Simulation summary

crystal	symmetry	method	result	experiment
K3Ce3NpS8	R-3m	HSE06	calculated smallest direct gap 2.44 eV	-
BaYF5	P4/mmm	HSE06	calculated smallest direct gap 8.76 eV; calculated band gap in the presence of spin-orbit coupling 8.76 eV	-
CsLiPbSe2	C2/m	r2SCAN+rVV10	calculated smallest direct gap 1.97 eV; calculated band gap in the presence of spin-orbit coupling 1.66 eV	-
GaCr3TiSe8	R3m	r2SCAN	calculated smallest direct gap 0.78 eV	-
Sr2ZnTeO6	C2/m	GW (G0W0@r2SCAN)	calculated smallest direct gap 4.11 eV; quasi-particle pole strength at the valence band top 0.78; Z(CBM) 0.83; calculated band gap in the presence of spin-orbit coupling 4.11 eV; calculated smallest direct gap including spin–orbit coupling (SOC) 4.11 eV	band gap 4.14 eV (powder, 298 K, diffuse reflectance)
MgScInI6	P312	HSE06	calculated smallest direct gap 2.42 eV; calculated band gap in the presence of spin-orbit coupling 2.28 eV; calculated smallest direct gap including spin–orbit coupling (SOC) 2.37 eV	-
Ca2AgFeO3Se	P4/nmm	HSE06	calculated smallest direct gap 2.27 eV	-
NaCe5S8	I-4	HSE06	calculated smallest direct gap 2.82 eV	-
KTeOF3	P42/n	HSE06	calculated smallest direct gap 5.77 eV; calculated band gap in the presence of spin-orbit coupling 5.69 eV; calculated smallest direct gap including spin–orbit coupling (SOC) 5.72 eV	-
Ba2NiF6	P-3m1	HSE06	calculated smallest direct gap 6.60 eV	-
Zn2MnNpO6	R-3	r2SCAN+U	calculated smallest direct gap 1.03 eV; calculated band gap in the presence of spin-orbit coupling 0.79 eV	-
Ga2GeS	I-42d	GW (G0W0@r2SCAN)	calculated smallest direct gap 1.62 eV; quasi-particle pole strength at the valence band top 0.77; Z(CBM) 0.78; calculated band gap in the presence of spin-orbit coupling 1.60 eV; calculated smallest direct gap including spin–orbit coupling (SOC) 1.60 eV	-
KPdU2S4	Cmcm	HSE06	calculated smallest direct gap 0.56 eV	-
TlCoTiS3	P21/m	HSE06	calculated smallest direct gap 1.16 eV; calculated band gap in the presence of spin-orbit coupling 1.03 eV	-
CdZnIn4O8	R3m	HSE06	calculated smallest direct gap 2.06 eV; calculated band gap in the presence of spin-orbit coupling 2.05 eV	-
Sr2N2Br	C2/c	HSE06	calculated smallest direct gap 1.16 eV	-